Computed values

TiRuAgAl [F$\bar{4}$3m] was studied in r2SCAN+rVV10, where its density of states within about 0.2 eV of the Fermi level equals 0.679 states/eV per atom and its mean Fermi velocity equals 4.030 10⁵ m/s.
Li$_2$MnV$_3$O$_8$ [R3m] was studied in RPBE (remark: doubtful: it includes the strain energy of another functional's geometry), where its formation energy equals -2.01 eV per atom.
Al$_6$AsP$_2$Sb$_3$ [Cm] (+1.6% uniaxial strain along [001]) was studied in PET-OMAD-S (machine-learned potential), where its energy relative to the unstrained cell equals 1.710 meV/atom and its uniaxial stress, positive in tension equals 1.373 GPa.
Y$_2$ScInN$_4$ [C2/m] was studied in PW91, where its calculated smallest direct gap equals 1.457 eV.
Within PET-OMAD-S (machine-learned potential), CsKI$_2$ [R$\bar{3}$m] (at 2 GPa) is found to have a bulk modulus of 20 GPa.
Within DFT (PBE), Mg$_2$SnGeO$_6$ [R3] is found to have a hole mass (harmonic mean over directions) of 2.086 m_e.
Zr3InN4 [Pm-3m] was studied in SevenNet-l3i5 (machine-learned potential) (remark: without LO-TO splitting), where its highest zone-center phonon frequency equals 412 cm⁻¹.
Be$_2$YN$_2$Cl [P$\bar{6}$m2] was studied in GW (G0W0 from LDA), where its calculated smallest direct gap equals 3.390 eV.
Within DFT (LDA), B2 TiOs is found to have a density of states within about 0.2 eV of the Fermi level of 0.205 states/eV per atom, a mean Fermi velocity of 7.842 10⁵ m/s, a shear modulus (Hill average) of 145.4 GPa, a Young's modulus (Hill average) of 372.3 GPa, an elastic constant C11 of 516.6 GPa and an elastic constant C12 of 165.0 GPa.
B2 ScRu [Pm$\bar{3}$m] was studied in PET-MAD-S 1.6 (machine-learned potential), where its volume equals 16.3 Å³ per atom. In the lab, ScRu (Pm-3m) shows a volume of 16.43 Å³/atom (diffraction).
HfTaMoC$_3$ [P$\bar{3}$m1] (at 5 GPa) was studied in MACE-MPA-0 (machine-learned potential), where its volume equals 11.3 Å³ per atom.
YSc$_2$N$_3$ [P4/mmm] was studied in DFT (PBEsol) (remark: doubtful: it includes the strain energy of another functional's geometry), where its formation energy equals -1.93 eV per atom.
epsilon-FeSi [P213] was studied in DFT (r2SCAN) (remark: without LO-TO splitting), where its highest zone-center phonon frequency equals 486 cm⁻¹. Measurements on it find a highest zone-centre phonon of 466 cm⁻¹ (cubic, single crystal, 20 K, infrared reflectivity with Kramers-Kronig analysis).
TiMo$_3$N$_4$ [P$\bar{6}$m2] (+3% biaxial strain in the (11-20) plane, other dimensions held) was studied in DFT (r2SCAN), where its density of states within about 0.2 eV of the Fermi level equals 0.430 states/eV per atom, its energy relative to the unstrained cell equals 43.88 meV/atom and its mean in-plane stress, positive in tension equals 22.16 GPa.
Within PET-OMat-S (machine-learned potential), TiMoN2 [P3m1] (-3% biaxial strain in the (0001) plane) is found to have an energy relative to the unstrained cell of 35.80 meV/atom and a mean in-plane stress, positive in tension of -20.54 GPa.
Ca2RuNbO6 [P4/mmm] was studied in DFT (PBE), where its volume equals 12.5 Å³ per atom.